Simulation summary

formula  space group  case  experimental value  theory  calculated VBM–CBM gap [eV]
In4SiGe3O14  R-3m  -2% [1-100] uniaxial strain  -  PBE  1.22
Sr2FeI6  Fm-3m  -  -  r²SCAN  1.37
InGaAl2Se6  Cm  biaxial ε∥ = +1.2%, (001) plane  -  HSE06@PBE  2.06
trigonal Te  P3121  +3% uniaxial strain along [1-100]  unstrained Te (P3121): band gap 0.33 eV  PBE+D3  0.18
ordered CdSe0.5Te0.5  P3m1  biaxial ε∥ = +1.5%, (0001) plane  -  GLLB-SC  0.77
WMoS3Se  P3m1  +1.5% [1-100] uniaxial strain  -  PBE+D3(BJ)  0.57
WMoS4  P-3m1  -  WMoS4 (alloy, P63/mmc): band gap 1.4 eV (photoluminescence at ambient conditions)  rev-vdW-DF2  0.86
BiIn3Se3Te3  -  two-dimensional crystal  -  HSE06@PBE  0.63
alpha-MnAs  P63/mmc  -  band gap 0 eV (a metal, no gap)  PBEsol  0.00
Hf5ZrCN5  P3m1  at 8 GPa  -  PBEsol  0.00
TaWO4  P-421m  -  -  MS2  0.00
Sn2Si3C4Ge  R3m  at 3 GPa  -  revTPSS  0.00
CdCl2  -  two-dimensional crystal, +2% in-plane uniaxial strain perpendicular to the shortest lattice vector  -  LDA  3.81
TaNbN2  Pm  +1% uniaxial strain along [100]  -  r²SCAN  0.00
BaPd2P2  P4/mmm  -  -  LDA (VWN)  0.00
SnBr2  Pnma  cell parameters taken from SnCl2  -  r2SCAN+rVV10  2.84
AgInCl4  C2/m  on the lattice of AuInCl4  -  PBE+D3(BJ)  1.76
ordered Cd0.5Hg0.5Br2  -  two-dimensional crystal, +3.2% in-plane uniaxial strain perpendicular to the shortest lattice vector  -  PBE+D3(BJ)  2.08
ordered Ge1.5Si1.5N4  R-3m  -  -  rSCAN  3.15
TiMoGe2  P-6m2  under biaxial strain of +2.4% in the (0001) plane, other dimensions fixed  -  PBE  0.00
wurtzite GaSb  P63mc  -0.5% [11-20] uniaxial strain  GaSb (P63mc): band gap 0.84 eV (nanostructure, monochromated valence EELS onset)  PW91  0.00
GeSnO4  P21/c  -0.8% biaxial strain in the (001) plane  -  PBE+D3(BJ)  0.83
HfSnS4  -  two-dimensional crystal  -  HSE03  0.98
YScInN3  Imm2  -  -  PBEsol  1.12
ordered Hf0.25Ti0.75O2  Cm  -  -  PW91  2.76
MgInAlO4  Imma  +1% uniaxial strain along [001]  -  HSE06@PBE  4.29
CdZnNb2S7  C2  +1.5% biaxial strain in the (001) plane  -  PBE0@PBE  2.29
ordered CdS0.5Se0.5  P-4m2  -  -  HSE06@PBE  1.51
Ga6Al2TeSe7  P3m1  -  -  HSE06@PBE  1.19
SnSi5C6  P3m1  at 5 GPa  -  HSE06@PBE  1.68
simple cubic Sb  -  at 2 GPa  Sb (amorphous) at ambient pressure: band gap 0.1 eV  LAK  0.00
beta′-TaRu  -  Cmmm starting structure  -  TPSS  0.00